Calculated properties

- ordered PbS0.125Se0.875 (No. 47), neutral S_Se (site 3 of 4), 32-atom cell: AM05 calculated max. energy gap near E_F 0.349 eV, calculated energy gap between occupied and unoccupied states 0.349 eV
- Ca2N3V (No. 36): DFT (LDA) calculated max. energy gap near E_F 1.809 eV, calculated energy gap between occupied and unoccupied states 1.809 eV
- ordered PbS0.25Se0.25Te0.5 (No. 10): DFT-PBEsol calculated max. energy gap near E_F 0.382 eV, calculated energy gap between occupied and unoccupied states 0.382 eV
- BaO8V3 (No. 11), La_Ba, 1 in 4: DFT-HSE06 (remark: doubtful) calculated max. energy gap near E_F 1.954 eV
- Ga4InTe7 (No. 31), Si_Ga (site 2 of 2), 1 in 8: DFT-HSE06 calculated max. energy gap near E_F 1.206 eV
- S2Se2SnZr (No. 81), neutral V_Sn (next to 4 Se), 24-atom cell: DFT (LDA) calculated max. energy gap near E_F 0.595 eV, calculated energy gap between occupied and unoccupied states 0.595 eV
- Zn3V2O8 (Cmce): DFT-HSE06 calculated max. energy gap near E_F 4.506 eV, calculated energy gap between occupied and unoccupied states 4.506 eV; vs expt.: band gap = 2.96 eV (powder, UV-vis absorption edge with integrating sphere)
- hafnium trisulfide (HfS3) (No. 11), Ru_Hf, 1 in 8: HSE06+D3 calculated max. energy gap near E_F 2.185 eV, calculated energy gap between occupied and unoccupied states 2.185 eV; vs expt.: undoped HfS3 (monoclinic P2_1/m, P21/m): band gap = 2.45 eV (single crystal, UV-VIS absorption)
- MgPb4S4Se (No. 12), As_Se, 1 in 5: DFT (LDA) calculated max. energy gap near E_F 0.497 eV, calculated energy gap between occupied and unoccupied states 0.000 eV
- AlO6Sc2V (No. 146): DFT-HSE06 calculated max. energy gap near E_F 3.025 eV, calculated energy gap between occupied and unoccupied states 3.025 eV, highest spin moment of any atom 1.623 μB
- Sn2Ge2SeTe3 (R3m): DFT-HSE06 calculated max. energy gap near E_F 0.602 eV, calculated energy gap between occupied and unoccupied states 0.602 eV
- InGa3Al2As6 (Pm), neutral In-on-Ga antisite (site 1 of 3), 48-atom cell: SCAN calculated max. energy gap near E_F 0.790 eV, calculated energy gap between occupied and unoccupied states 0.790 eV
- S4SiSr2 (No. 11), O_S (site 2 of 3), 1 in 16: DFT-HSE06 calculated max. energy gap near E_F 4.119 eV, calculated energy gap between occupied and unoccupied states 4.119 eV; vs expt.: S4SiSr2 (P21/m): optical gap = 4.35 eV (roughly, the onset of absorption, at an unstated temperature, by diffuse reflectance, on a powder)
- BiCsNa2 (No. 164): DFT-HSE06 calculated max. energy gap near E_F 0.418 eV, calculated energy gap between occupied and unoccupied states 0.418 eV
- magnesium aluminate spinel (No. 227), Ni_Mg, 1 in 8: DFT-HSE06 (remark: doubtful) calculated max. energy gap near E_F 4.544 eV
- BeTe (P42/mnm): DFT-HSE06 calculated max. energy gap near E_F 2.629 eV, calculated energy gap between occupied and unoccupied states 2.629 eV; vs expt.: BeTe (F-43m): band gap = 2.8 eV (indirect)
- AgCa2Cl6Li (No. 146), neutral Ag_i, 30-atom cell: DFT-HSE06 calculated max. energy gap near E_F 3.557 eV, calculated energy gap between occupied and unoccupied states 0.000 eV
- AlPSi (No. 156), Hg_Al (next to 3 P and 1 Si), 1 in 18: DFT-PBEsol calculated max. energy gap near E_F 0.780 eV, calculated energy gap between occupied and unoccupied states 0.000 eV
- Ca2LaO6Ru (No. 7), Cl_O (site 4 of 6), 1 in 24: HSE12s (remark: not the ground state; doubtful) calculated max. energy gap near E_F 1.653 eV
- Na2O6SiTe (No. 146), Se_Te, 1 in 4: DFT-HSE06 calculated max. energy gap near E_F 5.260 eV, calculated energy gap between occupied and unoccupied states 5.260 eV
- ordered Ga0.25Al0.75As (No. 8), neutral Al_As (site 1 of 8), 32-atom cell: DFT-HSE06 (remark: doubtful) calculated max. energy gap near E_F 0.387 eV, total spin magnetic moment of the cell 0.500 μB, highest spin moment of any atom 0.097 μB; vs expt.: undoped Ga0.25Al0.75As (alloy, F-43m): band gap = 2.0 eV (300 K, indirect, Schottky barrier photoresponse)
- ordered Cd0.25Hg0.75Te (No. 115), neutral V_Te (next to 4 Hg), 32-atom cell: GW (G0W0@r2SCAN) calculated max. energy gap near E_F 0.809 eV, calculated energy gap between occupied and unoccupied states 0.809 eV
- Na2LiRhH6 (Fm-3m): DD-r2SCANH calculated max. energy gap near E_F 5.131 eV, calculated energy gap between occupied and unoccupied states 5.131 eV
- ordered Sc0.125In0.375Ga0.5N (No. 6), Zn_In (site 2 of 3), 1 in 6: DFT-PBEsol calculated max. energy gap near E_F 0.774 eV, calculated energy gap between occupied and unoccupied states 0.000 eV
- strontium hexafluorogermanate (SrGeF6) (No. 148): DFT-HSE06 calculated max. energy gap near E_F 8.785 eV, calculated energy gap between occupied and unoccupied states 8.785 eV
- tetragonal barium molybdate: DFT-HSE06 calculated max. energy gap near E_F 5.595 eV, calculated energy gap between occupied and unoccupied states 5.595 eV; vs expt.: optical gap = 4.43 eV (at an unstated temperature, by optical absorption, on a single crystal)
- Rb2ZnGeSe4 (I-42m), S substituting for Se, 1 in 16: DD-r2SCANH calculated max. energy gap near E_F 3.478 eV, calculated energy gap between occupied and unoccupied states 3.478 eV
- monoclinic indium niobate, As_Nb, 1 in 4: DFT-r2SCAN calculated max. energy gap near E_F 3.392 eV, calculated energy gap between occupied and unoccupied states 3.392 eV
- LiF2H (P63/mmc), neutral Li vacancy, 32-atom cell: mBEEF calculated max. energy gap near E_F 9.249 eV, calculated energy gap between occupied and unoccupied states 0.000 eV
- post-perovskite MgGeO3 (Cmcm), Si substituting for O (4-fold site), 1 in 30: DFT-HSE06 calculated max. energy gap near E_F 2.113 eV, calculated energy gap between occupied and unoccupied states 2.113 eV; vs expt.: undoped MgGeO3 (Pbca): optical gap = 5.68 eV (polycrystal, 295 K, diffuse reflectance)
- AlCuSeTe (No. 9), S_Te, 1 in 10: DFT-PBEsol calculated max. energy gap near E_F 0.975 eV, calculated energy gap between occupied and unoccupied states 0.975 eV
- Al4Ga3N7 (No. 12), Hg_Al (site 2 of 2), 1 in 16: N12-SX calculated max. energy gap near E_F 1.885 eV, calculated energy gap between occupied and unoccupied states 0.878 eV, total spin magnetic moment of the cell 1 μB, highest spin moment of any atom 0.185 μB